1. thallium(I) orthovanadate (Tl₃VO₄) [Imm2, No. 44]: HISS volume 20.0 Å³ per atom
2. Nb₂AuC [R-3m, No. 166], (10-10) plane strained biaxially by +0.5%: DFT (r2SCAN) volume 15.1 Å³ per atom
3. AlN [F-43m]: DFT (LDA) volume 10.3 Å³ per atom; vs experiment: AlN (P63mc): volume = 10.43 Å³/atom (diffraction)
4. InPb [Fddd, No. 70]: DFT-PBEsol volume 28.0 Å³ per atom
5. Zn₂SO [P-4m2, No. 115]: DFT-PBEsol volume 15.1 Å³ per atom
6. lithium indium telluride (LiInTe₂) [P-3m1, No. 164]: PET-OMat-S (machine-learned potential) volume 28.0 Å³ per atom
7. Cs₂KOI [P4/mmm, No. 123]: PBEsol+D4 volume 35.1 Å³ per atom
8. ordered CuIn₀.₅Ga₀.₅SeTe [C2, No. 5]: DFT (r2SCAN) volume 25.9 Å³ per atom
9. HfTi₂N [Cmmm, No. 65]: PET-OMat-S (machine-learned potential) volume 14.9 Å³ per atom
10. ordered SiSe₀.₅S₁.₅ [C2, No. 5]: DFT (r2SCAN) volume 23.3 Å³ per atom
11. ruthenium (Ru): vdW-DF3-opt1 volume 13.5 Å³ per atom; vs experiment: volume = 13.55 Å³/atom (diffraction)
12. TaNb₂VC₄ [P3m1, No. 156]: hybrid DFT (HSE06) volume 12.1 Å³ per atom